Simulation summary

HSE06 gives α-Sr3(PO4)2 in R-3m a bulk elastic modulus of 89 GPa. In the lab, it shows a bulk modulus of 89.5 GPa (powder, room-temperature synchrotron XRD in multianvil press to 20 GPa).

rVV10 predicts that CeCo3B2 in P6/mmm, no. 191 has a Ce spin moment of 0.00 μB and a Co spin moment of 0.00 μB.

LAK predicts that scheelite-type strontium molybdate in I4_1/a, no. 88 has a P-wave velocity of 5.30 km/s, a shear wave velocity of 2.87 km/s and a characteristic Debye temperature Θ of 386 K. When it is measured, the longitudinal speed of sound is 5.106 km/s (298 K, Hill average from single-crystal elastic constants, ultrasonic pulse), the transverse speed of sound is 2.83 km/s (298 K, Hill average from single-crystal elastic constants, ultrasonic pulse) and the Debye temperature is 373 K (calorimetric, relaxation calorimetry).

revPBE predicts that Cr2N in P-31m has an a of 4.809 angstrom and a unit cell dimension c of 4.511 angstrom. When Cr2N (P-31m) is measured, a = 4.81 Å (hexagonal).

RPBE gives Mn3B4 in Immm a formation energy per atom of -0.40 eV atom⁻¹. As measured, it has a formation enthalpy of -236.4 kJ/mol (orthorhombic, 298 K).

HSEsol predicts that Pb2MnO4 in P-42_1c, no. 114 has an a of 12.735 angstrom and a unit cell dimension c of 5.063 angstrom. Experimentally, Pb2MnO4 (P-421c) has a = 12.773, c = 5.142 Å (diffraction).

r2SCAN predicts that pyrite-type nickel disulfide has a cohesive energy of 3.93 eV atom⁻¹.

an optimally tuned hybrid with spin-orbit coupling gives strontium lithium nitridoaluminate in P-1, no. 2 (on the r2SCAN structure) a computed electronic band gap of 4.68 eV. Experimentally, LiSrAl3N4 (P-1) has a band gap of 4.7 eV.

optB86b-vdW predicts that Tl2CeP2S7 in P2_1/c, no. 14 has a net spin moment of 0.08 μB/atom.

r2SCAN predicts that tetragonal barium tungstate (remark: the highest polar mode's) has a zone-center transverse-optic mode frequency ωTO of 811 1/cm.

PBE+D3 predicts that alpha-MgH2 in P42/mnm has a computed min. direct gap of 4.68 eV.

HSE06+D3 predicts that Tl4Nb2S11 in P-1, no. 2 has a computed min. direct gap of 1.85 eV.